Q: What does GAM give for Ag4TiTe4 (I-42m)?
A: The absorption edge at α = 10 μm⁻¹ is 1.450 eV, the optical reflectivity at a wavelength of 589 nm is 35.00 %, the RI at 589 nm is 3.263, the k (589 nm) is 1.381, the RI at 193 nm is 1.523 and the k (193 nm) is 1.817.

Task: estimate the optB88-vdW result for a neutral vacant Sn site in MgO$_8$Sn$_2$Zn$_3$ (C2/m) (28-atom cell, from the pure elements) (remark: doubtful: it includes the strain energy of another functional's geometry).
Answer: E$_{form}$ 9.51 eV

Task: estimate the r²SCAN+SOC result for a neutral Mg-on-Ga antisite (9-fold site) in BaMg6Ga4 (P-6m2) (33-atom cell).
Answer: DOS within ~0.4 eV of E$_F$ 0.318 states/eV per atom

Task: estimate the MACE-MPA-0 (machine-learned potential) result for BiSb$_3$Y$_4$ (I4/mmm).
Answer: volume 30.5 Å³ per atom

Task: estimate the HISS result for a (100)-oriented surface of Fe-Ir-Pt compound FeIrPt6 (No. 139) (7.7 Å thick film).
Answer: DOS within ~0.2 eV of E$_F$ 0.411 states/eV per atom, spin polarization around the Fermi energy -29.15 % and largest local magnetic moment (spin contribution) 3.821 Bohr magnetons

Task: estimate the optPBE-vdW result for a P dopant on a Se site in InNi$_3$Se$_2$Sn (R$\bar{3}$m) (1 in 8).
Answer: DOS within ~0.4 eV of E$_F$ 0.564 states/eV per atom

Task: estimate the HSEsol result for orthorhombic ytterbium trifluoride (remark: doubtful; 4f levels left out).
Answer: calculated maximum bandgap in the neighbourhood of the Fermi energy 9.789 eV

Q: What does evGW0@r²SCAN give for an As dopant on a P site (next to 4 Ga) in Ga$_7$InP$_8$ (I$\bar{4}$m2) (1 in 16)?
A: The calculated maximum bandgap in the neighbourhood of the Fermi energy is 1.885 eV and the calculated electronic gap between occupied and empty levels is 1.885 eV.

Task: estimate the PBEsol result for Al$_3$La$_4$O$_{10}$ (I4/mmm).
Answer: bulk modulus K 193 GPa

Task: estimate the r²SCAN+D3(BJ)-ATM+SOC result for VPt8 (I4/mmm).
Answer: DOS within ~0.2 eV of E$_F$ 1.005 states/eV per atom

Q: What does PBEsol give for Ba$_9$K$_9$Sb$_8$Te (R3m) (far pair)?
A: The pair association energy (negative favors association) is 0.146 eV.

Task: estimate the LDA result for ThPt2 (I4/mmm).
Answer: DOS within ~0.2 eV of E$_F$ 0.321 states/eV per atom

Q: What does HSE06 give for Hf substituting for Zr in ZrTaC2 (R-3m) (1 in 8)?
A: The DOS within ~0.4 eV of E$_F$ is 0.202 states/eV per atom.

Task: estimate the MACE-MPA-0 (machine-learned potential) result for Rb3Tl2AgO2S (P-4m2) (remark: doubtful: the cell and its end members may not have kept one structure).
Answer: mixing energy relative to Rb$_5$AgO$_2$S and Tl$_5$AgO$_2$S in the P4/mmm structure -21.23 meV atom⁻¹

Task: estimate the r²SCAN+rVV10 result for Sr3NiIrO6 (R-3c).
Answer: largest local magnetic moment (spin contribution) 1.657 Bohr magnetons
In the lab, it shows an ordered moment of 1.5 μB (rhombohedral chain structure (K4CdCl6-type), for Ni, 2 K, neutron powder diffraction).

Q: What does MACE-MPA-0 (machine-learned potential) give for Co$_2$P$_2$Zr (I4/mmm) (remark: without LO-TO splitting)?
A: The highest phonon wavenumber at q = 0 (without LO–TO splitting) is 410 cm-1.